HSE06@PBE gives Ba<sub>2</sub>STe (space group R-3m) ((0001) in-plane biaxial strain of -0.75%) a calculated minimum vertical band gap of 2.635 eV.

HSE06@PBE gives Ge<sub>2</sub>Y<sub>2</sub>Te<sub>5</sub> (space group P-3m1) ((0001) in-plane biaxial strain of +1.5%) a calculated minimum vertical band gap of 1.304 eV.

HSE06 predicts that Sc<sub>3</sub>GaN<sub>4</sub> (space group Cmmm) has a calculated minimum vertical band gap of 1.613 eV.

LDA predicts that GaAs (space group F-43m) (lattice fixed to that of GaP) has a calculated minimum vertical band gap of 1.367 eV. Measurements on unstrained GaAs (F-43m) find a band gap of 1.43 eV (bulk).

GLLB-SC gives a two-dimensional (2D) nanosheet of aluminum chloride (+2% in-plane biaxial strain) a calculated minimum vertical band gap of 9.250 eV.

PBEsol predicts that Sc<sub>2</sub>Al<sub>3</sub>B<sub>3</sub>N<sub>8</sub> (space group Pm) (4 GPa) has a calculated minimum vertical band gap of 2.079 eV.

PBEsol gives AlPO<sub>4</sub> (space group I-4) a calculated minimum vertical band gap of 5.742 eV.

mBJ predicts that spinel MgGa<sub>2</sub>O<sub>4</sub> (space group Fd-3m) ((001) in-plane biaxial strain of -3%) has a calculated minimum vertical band gap of 5.526 eV.

RPBE gives NbVO5 (space group Cm) (-3.6% biaxial strain in the (001) plane) a calculated minimum vertical band gap of 2.170 eV.

PBEsol predicts that CuPt-ordered Ga2PAs (space group R3m) (+2.25% biaxial strain in the (0001) plane) has a calculated minimum vertical band gap of 0.379 eV. In the lab, GaP0.5As0.5 (alloy, F-43m) shows a smallest direct gap of 2.04 eV (polycrystal, 1e+17 carriers per cm³, 300 K, electroreflectance).

LDA predicts that Ba<sub>3</sub>SrNb<sub>2</sub>O<sub>9</sub> (space group P-3m1) ((0001) in-plane biaxial strain of +1.5%) has a calculated minimum vertical band gap of 2.823 eV.

HSE06@PBE predicts that SnGeSi<sub>2</sub>O<sub>8</sub> (space group P2/m) has a calculated minimum vertical band gap of 4.014 eV.

HSE06 gives HfGeTi2O8 (space group Pmm2) (-3% biaxial strain in the (001) plane) a calculated minimum vertical band gap of 4.657 eV.

LDA gives MgZnSSe (space group P3m1) a calculated minimum vertical band gap of 1.635 eV.

PBEsol predicts that ScIn<sub>2</sub>GaO<sub>6</sub> (space group R3) has a calculated minimum vertical band gap of 2.202 eV.

WC gives PbSnO<sub>3</sub> (space group Pm-3m) (10 GPa) a calculated minimum vertical band gap of 2.956 eV. Experiment gives PbSnO3 (Fd-3m) at ambient pressure a band gap of 2.8 eV (powder, UV-vis diffuse reflectance).

r²SCANh gives Sc<sub>2</sub>TaNbO<sub>8</sub> (space group P2) a calculated minimum vertical band gap of 5.041 eV.

PBE gives Ba<sub>2</sub>SnZrO<sub>6</sub> (space group P4/mmm) (lattice fixed to that of Ba<sub>2</sub>SnTiO<sub>6</sub>) a calculated minimum vertical band gap of 4.011 eV. Experiment gives unstrained BaZr0.5Sn0.5O3 (alloy, Pm-3m) a band gap of 4.2 eV (UV-vis diffuse reflectance at room temperature).

HSE06@PBE gives CaCdPI (space group Pmm2) (1 GPa) a calculated minimum vertical band gap of 2.371 eV.

PBEsol gives a sheet of HfTiS4 (on the lattice of HfTiSe4) a calculated minimum vertical band gap of 0.579 eV.

HSE06@PBE predicts that Ge<sub>3</sub>N<sub>2</sub>O<sub>3</sub> (space group Cmc2<sub>1</sub>) has a calculated minimum vertical band gap of 2.739 eV.

GW (G0W0@PBE) predicts that HfSiC<sub>2</sub> (space group P6<sub>3</sub>mc) (lattice fixed to that of TiSiC<sub>2</sub>) has a calculated minimum vertical band gap of 1.287 eV.

HSE06@PBE predicts that willemite-II Si<sub>3</sub>N<sub>4</sub> (+2% [111] uniaxial strain) has a calculated minimum vertical band gap of 5.566 eV. Measurements on unstrained Si3N4 (cubic spinel, Fd-3m) find a band gap of 4.8 eV (powder, soft X-ray absorption and emission spectroscopy).

r2SCAN predicts that GaBNP (space group P-6m2) (+1.6% [11-20] uniaxial strain) has a calculated minimum vertical band gap of 0.649 eV.

PBE0@PBE predicts that Rb<sub>3</sub>GaP<sub>2</sub> (space group C2/c) (lattice fixed to that of K<sub>3</sub>GaP<sub>2</sub>) has a calculated minimum vertical band gap of 2.672 eV.

r2SCAN gives CdCl<sub>2</sub> (space group R-3m) a calculated minimum vertical band gap of 4.332 eV. In the lab, it shows a band gap of 6.4 eV (single crystal, near-normal-incidence reflectance).

PBEsol gives K<sub>2</sub>SeO (space group P6<sub>3</sub>mc) (-0.8% [0001] uniaxial strain) a calculated minimum vertical band gap of 0.904 eV.

HSE06@PBE gives CdZn<sub>2</sub>HgSe<sub>2</sub>Te<sub>2</sub> (space group Cmm2) ([010], [100] shear strain component = +4.5%) a calculated minimum vertical band gap of 0.888 eV.

HSE06@PBE predicts that InS (space group Pnnm) (relaxed from the Pnnm structure) has a calculated minimum vertical band gap of 2.442 eV. As measured, InS (Pnnm) has a smallest direct gap of 2.58 eV (orthorhombic, single crystal, 10 K, optical absorption).

PW91 gives Zr<sub>3</sub>Ge<sub>3</sub>N<sub>8</sub> (space group R-3m) a calculated minimum vertical band gap of 1.500 eV.

PBEsol0 gives Pb<sub>2</sub>ZrTiO<sub>6</sub> (space group I4mm) ((001) in-plane biaxial strain of +1.5%) a calculated minimum vertical band gap of 4.174 eV.

PBE+D3 predicts that alpha-LiFeO2-type LiInO<sub>2</sub> has a calculated minimum vertical band gap of 2.254 eV.